Computed values

We ran AM05 on Li5HCl4 in I4/mmm (-1% uniaxial strain along [110]) and found that its cell volume per atom is 15.8 Å³ per atom.
When IrCu5 intermetallic in R32, rhombohedral ((10-10) in-plane biaxial strain of -0.75%) is calculated with HSE12s, the cell volume per atom is 12.4 Å³ per atom.
When BaNbS3 in Pm-3m (+1.5% biaxial strain in the (001) plane) is calculated with HSE12s, the cell volume per atom is 23.2 Å³ per atom.
When the hafnium zirconium tin sulfide Hf2ZrSnS8 in P1, triclinic (P = 1 GPa) is calculated with r2SCAN+D3(BJ), the cell volume per atom is 22.0 Å³ per atom.
When Ga2B2N3As in P3m1, trigonal is calculated with r2SCAN+rVV10, the cell volume per atom is 12.7 Å³ per atom.
When cubic NbNaO3 is calculated with PBEsol, the cell volume per atom is 12.3 Å³ per atom. Measurements on NbNaO3 (Pm-3m) find a volume of 12.24 Å³/atom (diffraction).
We ran HSE06+D3(BJ) on the lutetium bromide Lu2Br5 in P21/m, monoclinic (-3% uniaxial strain parallel to [010]) and found that its cell volume per atom is 26.6 Å³ per atom.
We ran PET-OMat-S+D3(BJ) (machine-learned potential) on CI2Se4 in Pna21, orthorhombic (remark: doubtful: it relaxed to a cell whose proportions differ from the given one's by over 8%) and found that its cell volume per atom is 29.3 Å³ per atom.
We ran rev-vdW-DF2 on In4Ga2Se5S in P3m1 and found that its cell volume per atom is 27.6 Å³ per atom.
When Al2Ga2PAs3 in P3m1, trigonal (+1% uniaxial strain parallel to [0001]) is calculated with PET-OMAD-S (machine-learned potential), the cell volume per atom is 22.3 Å³ per atom.
When Fe6BP2 in P-62m, hexagonal (without spin polarization) is calculated with PBEsol, the cell volume per atom is 9.9 Å³ per atom.
When the strontium magnesium copper arsenide SrMgCu2As2 in P-3m1, trigonal is calculated with PBEsol, the cell volume per atom is 18.6 Å³ per atom.
When AlIn2PAs2 in P3m1, trigonal (P = 3 GPa) is calculated with PET-OMat-S (machine-learned potential), the cell volume per atom is 25.2 Å³ per atom.
When the rubidium rhodium hydride Rb3RhH6 in Fm-3m, cubic is calculated with PET-OMat-S (machine-learned potential), the cell volume per atom is 17.0 Å³ per atom.
We ran PBEsol on LuLaH2O2S2 in Pm, monoclinic and found that its cell volume per atom is 16.0 Å³ per atom.
We ran r2SCAN+D3(BJ) on F in Fmmm, orthorhombic (P = 4 GPa) and found that its cell volume per atom is 11.1 Å³ per atom.